## TaV4W5 [P4/mmm]
PET-MAD-S 1.6 (machine-learned potential) results
shear modulus (Hill average): 74.76 GPa
Young's modulus (Hill average): 200.2 GPa
elastic constant C11: 323.0 GPa
elastic constant C12: 154.3 GPa
elastic constant C13: 148.3 GPa
elastic constant C33: 316.8 GPa

## Sb4SiTe7 [P-3m1], -1.2% (0001) biaxial strain
HSE06 results
calculated band gap: 0.48 eV

## MnPd2Pt [P4/mmm]
HSE06 results
remark: doubtful: it includes the strain energy of another functional's geometry
formation energy: -0.52 eV per atom

## Fr2P3 [Fmmm]
HSE06 results
calculated band gap: 1.37 eV

## C12H6N2O2S2 [P21/c]
r2SCAN+D3(BJ) results
remark: doubtful
mean electron effective mass: 3.06 electron masses

## stannite copper zinc germanium selenide, ε_[110] = +1%, uniaxial
GAM results
energy relative to the unstrained cell: 0.410 meV/atom
uniaxial stress, positive in tension: 0.635 GPa

## GeIrTi [P-6m2]
PBEsol results
formation energy: -0.75 eV per atom

## CrCu3 [I4/mmm], with the lattice vectors of CrAl3
PBEsol+SOC results
density of states within about 0.4 eV of the Fermi level: 0.444 states/eV per atom
largest spin moment on one atom: 3.551 μB
largest orbital moment on one atom, in size: 0.018 μB

## Ag2Co [I4/mmm]
LDA (VWN) results
density of states within about 0.2 eV of the Fermi level: 1.146 states/eV per atom
mean Fermi velocity: 2.824 10⁵ m/s
spin polarisation near the Fermi level: -75.52 %
largest spin moment on one atom: 1.685 μB

## AgF, sheet, +1% biaxial strain in its plane
r2SCAN results
mean distance to the nearest neighbour: 2.394 Å
height between the outermost atoms: 2.787 Å
shortest distance from Ag to its first shell of neighbours: 2.394 Å
longest distance from Ag to its first shell of neighbours: 2.394 Å

## C2H4N2O2 [P2_1/c]
vdW-DF-cx results
remark: doubtful: it includes the strain energy of another functional's geometry
formation energy: -0.48 eV per atom
experiment: formation enthalpy = -331 kJ/mol (from enthalpy of combustion)

## InRhU [P-62m]
PBEsol+SOC results
net magnetic moment: 0.50 μB per atom